DFT results

Q: What does DFT-PBEsol give for D023 Al3Zr(100) (film 4.0 angstroms in thickness)?
A: The average nearest-neighbor distance is 2.723 Å, the extent of the slab's atomic coordinates along the surface normal is 2.980 Å and the shortest interatomic distance is 2.602 Å.

Task: estimate the MACE-MPA-0 (machine-learned potential) result for Ti3NbO8 in C2/m, #12.
Answer: formation energy per atom -3.04 eV atom⁻¹

Task: estimate the DFT (LDA) result for ordered Ni2Ge0.5Si0.5 in Pmn21, #31.
Answer: D(E) averaged from about 0.4 eV below to about 0.4 eV above EF 0.428 states/eV per atom

Q: What does DFT (LDA) give for Al4TaTi(010) in Amm2, #38 (film 3.9 angstroms in thickness)?
A: The D(E) averaged from about 0.2 eV below to about 0.2 eV above EF is 0.738 states/eV per atom.

Task: estimate the DFT-PBE result for GaAl2As3(100) in I-4m2, #119 (film 6.0 angstroms in thickness).
Answer: surface energy γ 0.71 J/m²

Q: What does PBE+D3(BJ) give for TaSnTiS6 in P3m1, #156?
A: The D(E) averaged from about 0.4 eV below to about 0.4 eV above EF is 0.256 states/eV per atom.

Q: What does DFT-PBEsol give for the (010) surface of Ni2GeSi in Pmc21 (5.6 Å film)?
A: The average nearest-neighbor distance is 2.262 Å, the extent of the slab's atomic coordinates along the surface normal is 4.178 Å and the shortest interatomic distance is 2.220 Å.

Q: What does DFT-PBEsol give for ordered Hf0.5Zr0.5O2 in Pc, #7?
A: The theoretical bandgap energy is 3.74 eV.

Task: estimate the DFT-PBEsol result for ZrHfSe2Te2 in P3m1, #156.
Answer: D(E) averaged from about 0.4 eV below to about 0.4 eV above EF 0.236 states/eV per atom

Task: estimate the DFT-PBEsol result for delafossite GaCuO2(11-20) (film 4.5 angstroms in thickness).
Answer: theoretical bandgap energy 0.65 eV
In the lab, bulk GaCuO2 (R-3m) shows a band gap of 2.55 eV (powder, optical absorption).

Q: What does DFT-PBE give for ordered Si0.5Ge0.5O2(010) in Cmmm, #65 (film 6.2 angstroms in thickness)?
A: The surface energy γ is 0.69 J/m².

Task: estimate the DFT (LDA) result for Cu2Mn(0001) in P-3m1, #164 (film 18.7 angstroms in thickness) (remark: doubtful).
Answer: average nearest-neighbor distance 2.430 Å, extent of the slab's atomic coordinates along the surface normal 16.57 Å and shortest interatomic distance 2.430 Å

Q: What does DFT-PBEsol give for t-Te(0001) (film 11.9 angstroms in thickness)?
A: The average nearest-neighbor distance is 3.041 Å, the extent of the slab's atomic coordinates along the surface normal is 9.525 Å and the shortest interatomic distance is 3.039 Å.

Task: estimate the DFT-r2SCAN result for IrLaSi3(100) in I4mm, #107 (film 4.3 angstroms in thickness).
Answer: electron work function 4.18 eV

Q: What does DFT-PBEsol give for Hg2Zn2S3Se in P3m1?
A: The theoretical electronic gap between occupied and empty levels is 0.000 eV.

Task: estimate the DFT-r2SCAN result for SnMn2W(110) in Fm-3m, #225 (film 8.6 angstroms in thickness) (remark: doubtful).
Answer: D(E) averaged from about 0.2 eV below to about 0.2 eV above EF 1.065 states/eV per atom

Q: What does DFT (LDA) give for the (10-10) surface of K2ClBr in R-3m (3.8 Å film)?
A: The average nearest-neighbor distance is 2.890 Å, the extent of the slab's atomic coordinates along the surface normal is 7.706 Å and the shortest interatomic distance is 2.770 Å.

Task: estimate the PET-OMAD-S (machine-learned potential) result for PtZrSi(110) in F-43m, #216 (film 6.4 angstroms in thickness).
Answer: surface energy γ 2.06 J/m²

Q: What does PBE0@PBE give for the (101) surface plane of cooperite (PtS) (film 9.2 angstroms in thickness)?
A: The theoretical direct gap Eg,dir is 2.079 eV.
Measurements on PtS (tetragonal, B17, P42/mmc) find a band gap of 0.64 eV (polycrystal, thermal gap, p-type).

Q: What does DFT (LDA) give for AlIn2As3(100) in Imm2, #44 (film 4.2 angstroms in thickness)?
A: The IP is 5.35 eV.

Q: What does PET-OMat-S (machine-learned potential) give for HfLi2N2(10-11) in P-3m1, #164 (film 10.0 angstroms in thickness)?
A: The surface energy γ is 2.23 J/m².

Q: What does PBE+D3(BJ) give for CdZnTe2 in I-42d?
A: The theoretical direct gap Eg,dir is 0.981 eV.

Task: estimate the r²SCAN+rVV10 result for Ge substituting for Al in AgSb2AlTe5 in P3m1 (1 in 4).
Answer: lattice parameter along the a axis 4.197 Å, c-axis lattice parameter 17.13 Å, doped-site bond distance d_avg, averaged over the 6 nearest neighbours 2.955 Å and ΔV_atom/V_atom 0.584 %

Task: estimate the r²SCAN+D3(BJ) result for a 2D sheet of Sn2ZrS3Se3 in Cm, #8 (1L) (remark: doubtful).
Answer: conduction band minimum below the vacuum level 5.49 eV